| crystal | space group | case | method | remark | result | experiment |
|---|---|---|---|---|---|---|
| BN | P-6m2 | - | LDA | without LO-TO splitting | top optical phonon 1423 cm-1 | BN (hexagonal, P63/mmc): highest zone-centre phonon = 1370 cm⁻¹ (Lorentz oscillator parameters from literature infrared data) |
| SnSi4C5 | Imm2, orthorhombic | biaxially strained by -4.5% in the (001) plane | GGA-PBE | - | volume 10.8 Å³/atom | - |
| ZrSe2 | P2_1/c, monoclinic | - | PET-OMat-S (machine-learned potential) | - | volume 24.2 Å³/atom | - |
| body-centered cubic Ni | - | - | revPBE | - | density of states within about 0.2 eV of the Fermi level 1.706 states/eV per atom; mean Fermi velocity 2.596 10⁵ m/s; spin polarisation near the Fermi level -70.03 %; largest spin moment on one atom 0.606 μB | Ni (Fm-3m): ordered moment = 0.62 μB (for Ni, neutron scattering) |
| Si7C3Ge4 | R3m, rhombohedral | biaxially strained by -2% in the (0001) plane | GFN1-xTB (tight binding) | - | calculated band gap 0.00 eV | - |
| Sr2TiNbO6 | P4/mmm | - | optB88-vdW | - | density of states within about 0.2 eV of the Fermi level 0.221 states/eV per atom | - |
| ZrHfS2Se2 | P3m1, trigonal | - | PBE+D3(BJ) | - | volume 23.0 Å³/atom | - |
| Tl2Ba | P6_3/mmc, hexagonal | (0001) biaxial strain, ε_∥ = +1.5%, ε_⊥ = 0 | LDA | doubtful | density of states within about 0.2 eV of the Fermi level 0.172 states/eV per atom | - |
| Sn2Mo3Hf3 | R32, rhombohedral | biaxially strained by -2.4% in the (11-20) plane | r²SCAN | - | lattice constant c 8.897 Å; density 12.01 g/cm³; mean distance to the nearest neighbour 2.693 Å; shortest distance from Hf to its first shell of neighbours 2.595 Å; longest distance from Hf to its first shell of neighbours 3.389 Å; strain normal to the (11-20) plane 2.561 % | - |
| Ga2AlSb3Se9 | - | isolated sheet | HSE | - | calculated smallest direct gap 1.297 eV | - |
| Ir8Ge3Si | Pmm2, orthorhombic | - | GGA-PBEsol | - | energy of formation -0.10 eV/atom | - |
| AlNiCoRe | P4mm, tetragonal | - | GGA-PBEsol | - | volume 11.9 Å³/atom | - |
| TiSiO4 | Cmmm, orthorhombic | - | SevenNet-0 (machine-learned potential) | - | shear modulus (Hill average) 136.3 GPa; Young's modulus (Hill average) 343.7 GPa; Poisson's ratio (Hill average) 0.261; longitudinal speed of sound in a polycrystal 10.07 km/s; transverse speed of sound in a polycrystal 5.728 km/s; elastic Debye temperature 900.7 K | - |
| ZnCd2CaO4 | P3m1, trigonal | - | GGA-PBE | - | mean electron mass 0.19 m_e | - |
| Si3Ge5 | P-43m | - | GGA-PBEsol | - | volume 21.8 Å³/atom | - |
| CsRbSiBrI5 | Imm2 | +2.4% biaxial strain in the (001) plane, other dimensions held | GGA-PBEsol | - | mean electron mass 0.29 m_e | - |
| GaAl2In3O9 | P-3m1, trigonal | - | MACE-MPA-0 (machine-learned potential) | - | energy of formation -1.79 eV/atom | - |
| GaIn2ScN4 | P3m1, trigonal | at 7.5 GPa | GGA-PBE | doubtful | static permittivity 12.5 | - |
| NbTaAsP | Imm2, orthorhombic | - | r²SCAN | - | lattice constant a 3.376 Å; lattice constant b 3.403 Å; lattice constant c 11.61 Å; density 9.459 g/cm³; mean distance to the nearest neighbour 2.555 Å; shortest distance from Ta to its first shell of neighbours 2.526 Å | - |
| MnTe | Cmc2_1, orthorhombic | - | HSE | - | calculated band gap 2.78 eV | MnTe (NiAs type, P63/mmc): optical gap = 1.3 eV (approximate value) |
| CSi7 | R3m, rhombohedral | - | r²SCAN | - | energy of formation 0.22 eV/atom | - |
| NbHf4N5 | I4/mmm, tetragonal | - | r²SCAN | - | volume 11.4 Å³/atom | - |
| MnBr2 | C2/m | - | r²SCAN | - | largest spin moment on one atom 4.497 μB | MnBr2 (CdI2 type, P-3m1): ordered moment = 5 μB (for Mn) |
| L10 NiFe | P4/mmm, tetragonal | - | GGA-PBEsol | - | density of states within about 0.2 eV of the Fermi level 0.640 states/eV per atom; mean Fermi velocity 4.585 10⁵ m/s; spin polarisation near the Fermi level -30.22 %; largest spin moment on one atom 2.533 μB | Fe0.5Ni0.5 (alloy, Fm-3m): ordered moment = 2.54 μB (single crystal, for Fe, 300 K, disordered, neutron scattering) |
| Cu3ZnO4 | P4mm, tetragonal | - | r2SCAN+D3(BJ) | - | density of states within about 0.2 eV of the Fermi level 0.349 states/eV per atom | - |
| HfGeSi2O8 | Pmmm, orthorhombic | at 5 GPa | MACE-MPA-0+D3(BJ) (machine-learned potential) | - | volume 9.3 Å³/atom | - |
| Al8Te2Se3S3 | P3m1, trigonal | in the Ga8Te2Se3S3 lattice | HSEsol | - | calculated band gap 1.28 eV | - |
| Mg3HgS3Se | P3m1, trigonal | - | GGA-PBE | doubtful | static permittivity 9.6 | - |
| ScIn2YN4 | P3m1 | -3% biaxial strain in the (11-20) plane | MACE-MPA-0+D3(BJ) (machine-learned potential) | - | volume 15.3 Å³/atom | - |
| Sn3Si7 | R3m, rhombohedral | (0001) biaxial strain, ε_∥ = +1.5%, ε_⊥ = 0 | GGA-PBEsol | - | density of states within about 0.2 eV of the Fermi level 0.049 states/eV per atom; energy relative to the unstrained cell 5.410 meV/atom; mean in-plane stress, positive in tension 2.402 GPa | - |
| GaSb3Se4Te2 | R3m | - | PBE+D3(BJ) | - | energy of formation -0.25 eV/atom | - |
| B2 CoTi | - | -1.5% axial strain in the [111] direction | GGA-PBE | doubtful | calculated band gap 0.00 eV | unstrained CoTi (Pm-3m): band gap = 0 eV (a metal, no gap) |